Relaxed structures from a DFT study of Ag on Ge's site in GeSi (F-43m); ordered model

They can include metastable forms, forms that only their symmetry keeps from distorting, and reference structures, such as a clean host or a free molecule. Many lattices were held, and may come from another functional.

A supercell with the defect (1 Ag, 31 Ge and 32 Si atoms, charge -1), relaxed in r2SCAN:
64
Lattice="0 11.1066 0 -11.1066 0 0 0 0 11.1066" pbc="T T T"
Ge -8.372 2.756 0.026
Ge -5.554 5.551 -0.001
Ge 0 5.551 -0.001
Ge -2.736 8.346 0.026
Ge -5.554 11.105 -0.001
Si -9.812 1.431 1.432
Si -4.128 1.371 1.371
Si -6.94 4.151 1.379
Si -1.392 4.165 1.391
Si -9.715 6.937 1.391
Si -4.168 6.951 1.379
Si -6.979 9.732 1.371
Si -1.296 9.671 1.432
Ge -8.372 0.025 2.757
Ge -11.105 2.826 2.827
Ge -5.542 2.756 2.757
Ge -8.32 5.546 2.772
Ge -2.788 5.556 2.772
Ge -5.566 8.346 2.757
Ge -0.002 8.277 2.827
Ge -2.736 11.077 2.757
Si -6.94 1.378 4.152
Si -1.392 1.39 4.166
Si -9.711 4.187 4.188
Si -4.171 4.156 4.157
Si -6.936 6.946 4.157
Si -1.396 6.915 4.188
Si -9.715 9.712 4.167
Si -4.168 9.724 4.152
Ge -8.32 2.771 5.547
Ge -2.788 8.331 5.546
Ge -2.788 2.771 5.558
Ge -5.554 5.551 5.552
Ge 0 5.551 5.552
Ge -8.32 8.331 5.558
Ge -5.554 11.105 5.552
Ge 0 11.105 5.552
Si -9.715 1.39 6.938
Si -6.936 4.156 6.947
Si -1.396 4.187 6.916
Si -9.711 6.915 6.916
Si -4.171 6.946 6.947
Si -1.393 9.712 6.938
Si -4.168 1.378 6.952
Si -6.94 9.724 6.952
Ge -2.736 0.025 8.347
Ge -5.566 2.756 8.347
Ge -0.002 2.826 8.278
Ge -2.788 5.546 8.332
Ge -8.32 5.556 8.332
Ge -11.105 8.277 8.278
Ge -5.541 8.346 8.347
Ge -8.372 11.077 8.347
Si -6.979 1.37 9.733
Si -1.296 1.431 9.672
Si -9.715 4.166 9.713
Si -4.168 4.151 9.725
Si -1.392 6.937 9.713
Si -6.94 6.951 9.725
Si -9.812 9.671 9.673
Si -4.129 9.732 9.733
Ge -2.736 2.756 11.078
Ge -8.371 8.346 11.078
Ag 0 11.105 11.105

A supercell with the defect (1 Ag, 107 Ge and 108 Si atoms, charge -1), relaxed in r2SCAN:
216
Lattice="0 16.6599 0 -16.6599 0 0 0 0 16.6599" pbc="T T T"
Ge -5.526 -0.001 0.001
Ge -13.925 2.776 0.034
Ge -8.33 2.769 0
Ge -5.541 5.541 0
Ge -16.657 5.556 0
Ge -11.104 5.555 0.004
Ge -13.879 8.331 0
Ge -8.33 8.329 0.002
Ge -2.78 8.332 0
Ge -5.557 11.105 0.006
Ge -0.002 11.106 -0.001
Ge -8.33 13.892 0
Ge -2.735 13.885 0.044
Ag -16.638 16.64 0.02
Si -9.731 1.383 1.384
Si -4.109 1.366 1.384
Si -15.397 1.483 1.424
Si -12.502 4.17 1.381
Si -6.931 4.15 1.387
Si -1.385 4.178 1.405
Si -15.27 6.944 1.39
Si -9.713 6.938 1.386
Si -4.173 6.947 1.39
Si -12.492 9.719 1.389
Si -6.952 9.722 1.386
Si -1.391 9.718 1.39
Si -15.283 12.498 1.395
Si -9.733 12.51 1.384
Si -4.159 12.489 1.382
Si -1.301 15.222 1.438
Si -12.559 15.292 1.368
Si -6.93 15.274 1.386
Ge -13.959 0.034 2.743
Ge -8.33 0 2.768
Ge -11.121 2.774 2.771
Ge -5.523 2.759 2.76
Ge -8.325 5.543 2.772
Ge -13.881 5.558 2.781
Ge -2.783 5.564 2.777
Ge -11.099 8.33 2.775
Ge -5.565 8.333 2.776
Ge 0 8.332 2.777
Ge -13.884 11.107 2.771
Ge -8.339 11.119 2.771
Ge -2.781 11.101 2.783
Ge -0.02 13.819 2.841
Ge -11.142 13.904 2.756
Ge -5.539 13.885 2.775
Ge -2.735 16.616 2.774
Ge 0 2.855 2.858
Si -12.524 1.385 4.15
Si -9.733 15.276 4.15
Si -6.931 1.384 4.154
Si -1.393 1.391 4.169
Si -15.268 4.216 4.217
Si -9.723 4.158 4.158
Si -4.163 4.162 4.164
Si -12.49 6.945 4.164
Si -6.946 6.937 4.164
Si -1.391 6.947 4.169
Si -15.272 9.718 4.167
Si -9.717 9.723 4.163
Si -4.173 9.716 4.165
Si -1.394 12.449 4.211
Si -12.501 12.5 4.16
Si -6.943 12.502 4.157
Si -15.283 15.265 4.162
Si -4.159 15.278 4.171
Ge -11.116 0.004 5.543
Ge -8.324 2.773 5.541
Ge -11.103 5.552 5.55
Ge -11.107 11.111 5.549
Ge -5.559 11.11 5.549
Ge -8.339 13.889 5.541
Ge -0.002 0.001 5.554
Ge -13.882 2.783 5.56
Ge -2.78 2.773 5.558
Ge -5.554 5.55 5.551
Ge -0.004 5.585 5.584
Ge -13.88 8.332 5.552
Ge -8.33 8.331 5.552
Ge -2.782 8.332 5.555
Ge -0.002 11.079 5.581
Ge -13.884 13.889 5.553
Ge -2.781 13.877 5.558
Ge -5.557 16.654 5.555
Si -15.272 1.387 6.943
Si -9.715 1.388 6.933
Si -4.173 1.387 6.944
Si -12.487 4.165 6.945
Si -6.945 4.162 6.939
Si -1.391 4.166 6.945
Si -9.719 6.941 6.941
Si -4.167 6.938 6.941
Si -12.493 9.721 6.939
Si -6.942 9.718 6.941
Si -15.272 12.493 6.942
Si -9.717 12.497 6.937
Si -4.173 12.495 6.944
Si -12.492 15.271 6.941
Si -6.952 15.274 6.937
Si -1.391 15.27 6.942
Si -15.268 6.956 6.955
Si -1.392 9.705 6.955
Ge -13.879 0.001 8.329
Ge -2.78 0 8.328
Ge -11.095 2.777 8.327
Ge -5.56 2.775 8.333
Ge 0.001 2.777 8.329
Ge -13.878 5.555 8.328
Ge -8.329 5.552 8.33
Ge -2.779 5.552 8.333
Ge -11.107 8.331 8.329
Ge -5.552 8.33 8.33
Ge -0.002 8.328 8.332
Ge -13.88 11.108 8.328
Ge -8.33 11.108 8.329
Ge -2.782 11.105 8.328
Ge -11.099 13.885 8.33
Ge -5.565 13.884 8.326
Ge 0 13.883 8.328
Ge -8.33 16.657 8.331
Si -12.485 1.388 9.712
Si -6.943 1.387 9.729
Si -1.388 1.386 9.716
Si -15.268 4.167 9.713
Si -9.712 4.162 9.724
Si -4.17 4.162 9.719
Si -12.492 6.939 9.721
Si -6.941 6.94 9.72
Si -1.39 6.95 9.71
Si -15.268 9.705 9.704
Si -9.719 9.719 9.719
Si -4.167 9.719 9.722
Si -12.49 12.496 9.715
Si -6.946 12.496 9.723
Si -1.391 12.491 9.712
Si -15.27 15.27 9.716
Si -9.713 15.273 9.722
Si -4.173 15.27 9.713
Ge -16.658 0 11.103
Ge -5.541 0 11.119
Ge -13.874 2.778 11.094
Ge -8.332 2.771 11.121
Ge -2.772 2.778 11.106
Ge -5.554 5.549 11.111
Ge -16.653 5.577 11.083
Ge -11.103 5.55 11.11
Ge -13.878 8.332 11.105
Ge -8.329 8.33 11.108
Ge -2.779 8.327 11.108
Ge -11.103 11.11 11.108
Ge -5.554 11.109 11.11
Ge -0.004 11.076 11.075
Ge -13.881 13.879 11.102
Ge -8.325 13.888 11.117
Ge -2.783 13.883 11.096
Ge -11.104 16.656 11.105
Si -15.268 12.442 12.444
Si -15.26 1.394 12.479
Si -9.73 1.385 12.508
Si -4.133 1.379 12.514
Si -12.495 4.163 12.497
Si -6.932 4.155 12.505
Si -1.387 4.206 12.454
Si -15.268 6.947 12.493
Si -9.712 6.936 12.497
Si -4.17 6.941 12.498
Si -12.487 9.715 12.495
Si -6.945 9.721 12.498
Si -1.391 9.715 12.494
Si -9.723 12.502 12.502
Si -4.163 12.496 12.498
Si -12.502 15.279 12.49
Si -6.931 15.273 12.51
Si -1.385 15.255 12.482
Ge -16.635 2.846 13.814
Ge 0 13.801 13.805
Ge -8.33 0 13.891
Ge -2.697 0.012 13.918
Ge -11.136 2.759 13.901
Ge -5.532 2.766 13.894
Ge -8.332 5.539 13.889
Ge -13.874 5.566 13.882
Ge -2.772 5.554 13.882
Ge -11.095 8.333 13.883
Ge -5.56 8.327 13.885
Ge 0.001 8.33 13.882
Ge -13.882 11.1 13.877
Ge -8.324 11.119 13.887
Ge -2.78 11.102 13.886
Ge -11.121 13.889 13.886
Ge -5.523 13.9 13.901
Ge -13.925 16.626 13.884
Si -1.236 1.44 15.22
Si -15.397 15.236 15.177
Si -12.553 1.375 15.285
Si -6.931 1.381 15.279
Si -4.133 4.146 15.281
Si -15.26 4.181 15.266
Si -9.73 4.152 15.275
Si -12.485 6.948 15.272
Si -6.943 6.931 15.273
Si -1.388 6.944 15.274
Si -15.272 9.717 15.272
Si -9.715 9.727 15.272
Si -4.173 9.716 15.272
Si -12.524 12.51 15.275
Si -6.931 12.506 15.276
Si -1.393 12.491 15.269
Si -9.731 15.276 15.276
Si -4.109 15.276 15.294
Ge -2.697 2.742 16.648
Ge -13.959 13.917 16.626
Ge -11.133 0.003 16.657
Ge -11.116 11.117 16.656

A supercell with the defect (1 Ag, 31 Ge and 32 Si atoms, charge -1), relaxed in HSE06 with r2SCAN's correction to the forces for the k-mesh:
64
Lattice="0 11.0927 0 -11.0927 0 0 0 0 11.0927" pbc="T T T"
Ge -5.546 0.001 -0.001
Ag 0.001 0.001 -0.001
Ge -8.363 2.755 0.027
Ge -5.546 5.547 -0.001
Ge 0.001 5.547 -0.001
Ge -2.728 8.339 0.027
Si -9.806 1.441 1.443
Si -4.121 1.369 1.37
Si -6.931 4.146 1.379
Si -1.393 4.164 1.391
Si -9.702 6.927 1.391
Si -4.163 6.945 1.379
Si -1.289 9.65 1.443
Si -6.973 9.722 1.37
Ge -8.363 0.029 2.754
Ge -5.531 2.755 2.753
Ge -0.004 2.833 2.831
Ge -8.306 5.541 2.769
Ge -2.785 5.553 2.769
Ge -11.088 8.262 2.831
Ge -5.561 8.34 2.753
Ge -2.728 11.065 2.754
Si -6.931 1.378 4.147
Si -4.163 9.713 4.147
Si -1.393 1.39 4.165
Si -9.698 4.185 4.187
Si -4.166 4.153 4.154
Si -6.928 6.939 4.154
Si -1.397 6.906 4.187
Si -9.702 9.701 4.165
Ge -5.546 0.001 5.546
Ge 0.001 0.001 5.546
Ge -8.306 2.77 5.539
Ge -5.546 5.547 5.546
Ge 0.001 5.547 5.546
Ge -2.785 8.324 5.539
Ge -2.785 2.77 5.552
Ge -8.306 8.324 5.552
Si -9.702 1.39 6.929
Si -4.163 1.378 6.947
Si -6.928 4.153 6.94
Si -1.397 4.185 6.908
Si -9.698 6.906 6.908
Si -4.166 6.939 6.94
Si -6.931 9.713 6.947
Si -1.393 9.701 6.929
Ge -2.728 0.029 8.337
Ge -11.088 2.833 8.26
Ge -5.561 2.755 8.338
Ge -2.785 5.541 8.323
Ge -8.306 5.553 8.323
Ge -5.531 8.34 8.338
Ge -0.004 8.262 8.26
Ge -8.363 11.065 8.337
Si -6.973 1.369 9.724
Si -1.289 1.441 9.651
Si -4.163 4.146 9.715
Si -9.702 4.164 9.703
Si -6.931 6.945 9.715
Si -1.393 6.927 9.703
Si -9.806 9.65 9.651
Si -4.121 9.722 9.724
Ge -2.728 2.755 11.064
Ge -8.363 8.339 11.064

A supercell with the defect (1 Ag, 31 Ge and 32 Si atoms, charge -1), relaxed in PBEsol with r2SCAN's correction to the forces for the k-mesh:
64
Lattice="0 11.1205 0 -11.1205 0 0 0 0 11.1205" pbc="T T T"
Ge -5.56 0.001 -0.001
Ge -8.383 2.757 0.031
Ge -5.559 5.562 0.002
Ge 0 5.56 -0.001
Ge -2.735 8.365 0.026
Si -9.829 1.421 1.426
Si -4.135 1.375 1.375
Si -6.949 4.158 1.381
Si -1.394 4.17 1.394
Si -9.728 6.949 1.394
Si -4.17 6.965 1.379
Si -6.988 9.746 1.375
Si -1.289 9.703 1.417
Ge -8.379 0.028 2.762
Ge -11.112 2.829 2.829
Ge -5.548 2.762 2.761
Ge -8.328 5.555 2.776
Ge -2.79 5.567 2.774
Ge -0.004 8.296 2.825
Ge -5.569 8.36 2.76
Ge -2.734 11.095 2.755
Si -6.949 1.383 4.161
Si -1.394 1.394 4.171
Si -9.721 4.194 4.197
Si -4.177 4.164 4.163
Si -1.4 6.928 4.192
Si -6.944 6.958 4.162
Si -9.728 9.727 4.172
Si -4.17 9.742 4.155
Ge 0 0.001 5.561
Ge -8.33 2.774 5.559
Ge -2.79 2.777 5.565
Ge -5.56 5.561 5.56
Ge 0 5.563 5.558
Ge -8.328 8.344 5.566
Ge -2.79 8.347 5.553
Ge -5.559 11.119 5.558
Si -1.399 4.194 6.926
Si -9.721 6.924 6.927
Si -9.73 1.392 6.955
Si -4.175 1.382 6.961
Si -6.944 4.162 6.959
Si -4.176 6.958 6.956
Si -6.949 9.739 6.963
Si -1.394 9.726 6.951
Ge -0.011 2.825 8.296
Ge -8.331 5.561 8.346
Ge -2.79 5.556 8.343
Ge -11.112 8.292 8.292
Ge -2.741 0.028 8.359
Ge -5.573 2.76 8.361
Ge -5.548 8.359 8.358
Ge -8.383 11.09 8.363
Si -6.991 1.373 9.748
Si -1.302 1.419 9.701
Si -9.73 4.166 9.729
Si -4.175 4.16 9.738
Si -1.394 6.95 9.726
Si -6.949 6.959 9.738
Si -9.829 9.695 9.7
Si -4.135 9.746 9.746
Ag -11.113 0.003 11.118
Ge -2.74 2.762 11.092
Ge -8.379 8.358 11.092
